Compound & Space group & System & Method & Remark & Result & measured \\
\hline
AuHg$_{2}$BSe$_{2}$S$_{2}$ & Pmn2$_{1}$ & - & r2SCAN & without LO-TO splitting & top zone-centre optical mode 655 1/cm & - \\
hafnium(IV) nitride (Hf$_{3}$N$_{4}$) & C2/m & - & r2SCAN & - & compression modulus 215 GPa & Hf3N4 (I-43d): bulk modulus 227 GPa (powder, compression measurements) \\
Ba$_{2}$Zn$_{2}$GePb & Amm2 & - & r2SCAN+rVV10 & - & DOS near E$_{F}$ (about ±0.4 eV) 0.319 states/eV per atom & - \\
CuZn$_{3}$Te$_{4}$ & P-43m & biaxially strained by +1% in the (110) plane & r2SCAN & without LO-TO splitting & top zone-centre optical mode 178 1/cm & - \\
AgCuSc$_{2}$Se$_{4}$ & I-42m & - & PBEsol & - & atomic volume 24.9 A^3/atom & - \\
ordered In$_{0.2}$Ga$_{0.8}$P$_{0.4}$Sb$_{0.6}$ & R3m & fixed InGa$_{4}$P$_{2}$As$_{3}$ cell & AM05 & - & DOS near E$_{F}$ (about ±0.2 eV) 0.025 states/eV per atom & - \\
MgMn4Se2Te3 & I-4m2 & - & r2SCAN & - & computed VBM–CBM gap 0.80 eV & - \\
BiSbSeTe$_{2}$ & C2/m & - & r2SCAN+D3(BJ) & - & m$_{e}$* 0.11 m_e & - \\